* Tl3Mg2OsO9 (P-3c1): HSE06 formation energy -1.24 eV/atom
* rubidium thorium titanium sulfide RbThTiS4 (P4/nmm): HSE06 largest atomic moment 0.75 μB, magnetisation 0.00 T, lead of parallel spins over the best other order -18 meV per magnetic atom
* Sr2Mg3S5 (Pmn21): r²SCAN formation energy -1.95 eV/atom
* VO(PO4) (Ama2): r²SCAN volume 15.6 Å³/atom; vs expt.: VO(PO4) (Pnma): volume 11.87 Å³/atom (diffraction)
* iron aluminum antimonide FeAl2Sb3 (P3m1): r²SCAN volume 28.9 Å³/atom
* chromium nickel silicide CrNiSi2 (P21): r²SCAN density 6.05 g/cm³, states at Fermi level 0.30 per eV per atom
* Sn3SbAs (P21/m): r²SCAN+rVV10 density 6.77 g/cm³, energy above competing phases 31 meV/atom, cohesive energy 3.27 eV/atom, states at Fermi level 0.30 per eV per atom
* ZnFe2GeN4 (Pc): r²SCAN volume 11.2 Å³/atom
* strontium manganese gallium oxide SrMnGa2O6 (C2/c): r²SCAN+U calculated band gap 2.28 eV
* Zr3MnRuAlO (F-43m), (110)-oriented surface: r²SCAN surface energy 1.96 J/m2
* RbAg(NO3)F (P-6m2), (0001)-oriented surface: r²SCAN (remark: perhaps lowered by a distortion) surface energy 0.28 J/m2
* MgFe3O4 (Pmn21): r²SCAN+U bulk modulus 139 GPa; vs expt.: Mg0.25Fe0.75O (alloy, Fm-3m): bulk modulus 151.3 GPa (single-crystal XRD compression to 9 GPa)
* MgB2C6 (P21/c), (001)-oriented surface: r²SCAN work function 3.08 eV
* strontium chromium oxide SrCr3O4 (Pm-3n): r²SCAN+U density 5.28 g/cm³
* manganese tantalum oxide MnTaO4 (I41md): r²SCAN calculated least direct gap 1.00 eV
* CaRuSiSe5 (Pc): r²SCAN density 4.80 g/cm³, energy above competing phases 70 meV/atom, cohesive energy 4.12 eV/atom, states at Fermi level 0.04 per eV per atom
* ordered MnSn0.5Ge0.5 (P-1): r²SCAN (remark: the magnetic order is undecided) largest atomic moment 3.89 μB, magnetisation 0.94 T, size of the spin polarisation at Fermi level 11 %, lead of parallel spins over the best other order -3 meV per magnetic atom
* SrSc3As3 (P4/nmm): r²SCAN volume 25.0 Å³/atom
* manganese titanium oxide Mn2TiO6 (Pnc2): r²SCAN+U lead of the best altermagnetic order over the best other -2.9 meV per magnetic atom
* Ba2TcO4 (I4/mmm): HSE06 volume 15.4 Å³/atom
* ordered Cs0.5Rb0.5Au (Fm-3m): HSE06 calculated band gap 0.77 eV
* HfW4C5 (R-3m): a learned potential, quasi-harmonic to first order, on a structure that the potential relaxed and DFT didn't mean linear thermal expansion at 300 K by a learned potential 3.9 10⁻⁶/K, mean linear thermal expansion from 300 to 1000 K by a learned potential 5.0 10⁻⁶/K, mean Grüneisen parameter at 300 K by a learned potential 1.54, thermal pressure coefficient at 300 K by a learned potential 4.21 MPa/K, thermal expansion along a at 300 K by a learned potential 4.2 10⁻⁶/K, thermal expansion along b at 300 K by a learned potential 4.2 10⁻⁶/K
* magnesium vanadium oxide Mg2VO3 (Cm): r²SCAN+U density 4.27 g/cm³, energy above competing phases 6 meV/atom
* Ga2S9 (Aea2): r²SCAN+rVV10 formation energy -0.31 eV/atom